- Ba1 Ga2 O6 Zr1 [R32]: PBE0@PBE calculated direct band gap 5.173 eV
- Li4AgF5 [C2/m]: HSE06@PBE calculated direct band gap 4.879 eV
- Al1 Ga1 O3 [Cm]: HSE06@PBE calculated direct band gap 4.866 eV; vs observed: Al1 Ga1 O3 (alloy, R-3c): band gap 6.45 eV (film, XPS energy-loss onset)
- alpha-BeCl₂: r²SCAN+rVV10 calculated direct band gap 7.208 eV
- Ta2O5 [Cmmm]: PBE calculated direct band gap 2.779 eV; vs observed: Ta2O5 (Amm2): band gap 4.0 eV (powder, diffuse reflectance)
- KAlO2 [Fd-3m]: PBEsol calculated direct band gap 2.843 eV
- sinoite (Si₂N₂O), +2% uniaxial strain along [001]: PBEsol calculated direct band gap 4.781 eV
- LaScB2S6 [R-3]: revTPSS calculated direct band gap 2.230 eV
- Sc2InGaO6 [P-3m1], -1% biaxial strain in the (0001) plane: PBEsol calculated direct band gap 2.277 eV
- Hf2 S3 Se5 Zr2 [P3m1], +3% biaxial strain in the (0001) plane: r2SCAN calculated direct band gap 1.262 eV
- La1 Lu1 O6 Sc2 [P3̄m1], +1% biaxial strain in the (0001) plane: PBEsol calculated direct band gap 3.027 eV
- Ag3 Cu1 I4 [P4̄3m]: r2SCAN calculated direct band gap 1.522 eV